Calculated properties

Within SCAN, orthorhombic Hf₂CSi in Pmmn (remark: doubtful: it includes the strain energy of another functional's geometry) is found to have a formation energy per atom of -0.69 eV per atom.
HfSnTe4 in Imma was studied in r2SCAN meta-GGA, where its density ρ equals 6.689 g/cm^3, its average nearest-neighbor distance ⟨dNN⟩ equals 2.907 Å, its unit-cell parameter a equals 7.966 Å, its lattice constant b equals 8.336 Å, its unit-cell edge length c equals 12.08 Å and its average nearest-neighbor distance at the 3-coordinate Te site equals 2.944 Å.
rutile germanium dioxide in P4₂/mnm was studied in DFT (PBE), where its atomic volume equals 9.7 Å³/atom. In the lab, it shows a volume of 9.20 Å³/atom (diffraction).
Within PBE+D3(BJ), 1T-SnSSe is found to have a calculated band gap Eg of 0.75 eV. Experimentally, SnSSe (alloy, P-3m1) has a band gap of 1.59 eV (nanostructure, diffuse reflectance).
hexagonal-diamond Ge in P63/mmc (+1.5% biaxial strain in the (0001) plane) was studied in revPBE, where its calculated band gap Eg equals 0.00 eV.
orthorhombic La₂Co₃Cu₃ in Pmmm (+2.4% biaxial strain in the (001) plane) was studied in DFT-LDA, where its atomic volume equals 14.8 Å³/atom.
Within DFT (PBE), cubic MnTe (manganese telluride) in Fm-3m (remark: not the ground state) is found to have an atomic volume of 23.4 Å³/atom. Measurements on MnTe (P63/mmc) find a volume of 25.20 Å³/atom (diffraction).
orthorhombic Cs₂PbO₃ in Cmc2₁ (at 2 GPa) was studied in HSE06@PBE, where its calculated band gap Eg equals 3.09 eV.
Within GW (G0W0@LDA), cubic K₃TeF in Pm-3m is found to have a calculated direct band gap of 3.990 eV.
Within MACE-MPA-0 (machine-learned potential), monoclinic Fe₂GaAs in P2₁ is found to have an atomic volume of 12.9 Å³/atom.
Within PET-MAD-S 1.6 (machine-learned potential), trigonal Ga₃Al₂InN₃P₃ in P31m (-1.5% biaxial strain in the (11-20) plane) is found to have a total energy per atom referenced to zero strain of 5.472 meV/atom and an average in-plane stress (tensile positive) of -3.777 GPa.
Within DFT (PBE), trigonal ordered Ga₀.₅Al₀.₅As in P3m1 (P3m1 order with 33% unlike pairs) is found to have a formation energy per atom of -0.40 eV per atom.
LaCuOTe in P4/nmm was studied in DFT (PBEsol), where its calculated direct band gap equals 1.091 eV. Experiment gives it a band gap of 2.4 eV (powder, optical measurement).
hexagonal Ta₄C₃Si in P6₃/mmc was studied in DFT (PBEsol), where its atomic volume equals 12.2 Å³/atom.
Within DFT (PBEsol), tetragonal Li₄BN₂Cl in P4/mmm is found to have a calculated band gap Eg of 2.44 eV.
Within DFT-LDA, orthorhombic Sc₃Nb₃Bi₂ in Amm2 (at 2 GPa) is found to have a DOS near EF (about ±0.2 eV) of 0.916 states/eV per atom.
Within GLLB-SC, orthorhombic Ba₂TiSnO₆ in Pmm2 is found to have a calculated direct band gap of 4.057 eV.
Within HSEsol, PbGe4Se3Te2 in R3m is found to have a calculated direct band gap of 0.929 eV.
Within DFT (PBEsol), hexagonal V₁₀Pb₃Si₃ in P-62m is found to have an atomic volume of 15.2 Å³/atom.
tetragonal RuCuAl₂ in P4/mmm was studied in DFT (PBEsol), where its unit-cell parameter a equals 4.151 Å, its unit-cell edge length c equals 3.014 Å, its density ρ equals 6.989 g/cm^3 and its average nearest-neighbor distance ⟨dNN⟩ equals 2.565 Å.
Within HSE06 hybrid DFT, trigonal Al₅BN₆ in P3m1 is found to have a calculated band gap Eg of 5.54 eV.
Within RPBE+U, orthorhombic TiSiO₄ (titanium orthosilicate) in Cmmm is found to have a directionally averaged hole effective mass (harmonic mean) of 1.833 m0, a VRH shear modulus G of 138.7 GPa, an E_Hill of 343.9 GPa, a Poisson's ratio (Voigt–Reuss–Hill average) of 0.240 and an isotropic aggregate VP of 10.02 km s⁻¹.
TiMoC in P3m1 was studied in DFT-LDA, where its DOS near EF (about ±0.2 eV) equals 0.646 states/eV per atom and its mean magnitude of the group velocity on the Fermi surface equals 2.084 10⁵ m/s.
Within DFT (PBE), fcc cobalt (+1% uniaxial strain along [111]) is found to have a calculated band gap Eg of 0.00 eV. Experimentally, unstrained Co (A1, Fm-3m) has a band gap of 0 eV (metallic, no gap).
Within PET-MAD-S 1.6 (machine-learned potential), cubic Li₆MgF₈ in Fm-3m (+2% biaxial strain in the (110) plane) is found to have a total energy per atom referenced to zero strain of 2.955 meV/atom and an average in-plane stress (tensile positive) of 2.564 GPa.
tetragonal ordered Sn₀.₂Si₀.₃Ge₀.₅ in I-4m2 was studied in MACE-MPA-0 (machine-learned potential), where its wavenumber of the lowest-lying optical phonon at the Brillouin zone centre (negative if imaginary) equals 47.83 cm-1.
cubic V₃Ga₂N in P4₁32 was studied in revPBE (remark: doubtful: it includes the strain energy of another functional's geometry), where its formation energy per atom equals -0.48 eV per atom.
orthorhombic TiAl₃ (titanium trialuminide) in Pmm2 was studied in MACE-MPA-0 (machine-learned potential), where its formation energy per atom equals -0.24 eV per atom. Experiment gives TiAl3 (I4/mmm) a formation enthalpy of -145.6 kJ/mol (300 K).
Within PET-OMat-S (machine-learned potential), rhombohedral ordered In₀.₇₅Ga₀.₂₅N in R3m is found to have a wavenumber of the lowest-lying optical phonon at the Brillouin zone centre (negative if imaginary) of 62.75 cm-1.
Within HSE06 hybrid DFT, tetragonal Zn₂Ge₃Sn₃O₈ in P4mm (on the lattice of Zn2Cd3Sn3O8) is found to have a calculated direct band gap of 2.246 eV.
Within r2SCAN meta-GGA, monoclinic Mn₂YNbO₆ in Cc is found to have a mean first-shell distance ⟨R⟩ for the Mn site of 2.132 Å.
Within r2SCAN meta-GGA, Sr2NbTiO6 in P4/mmm (+4.5% biaxial strain in the (001) plane, other dimensions held) is found to have a DOS near EF (about ±0.2 eV) of 0.243 states/eV per atom, a total energy per atom referenced to zero strain of 64.48 meV/atom and an average in-plane stress (tensile positive) of 16.09 GPa.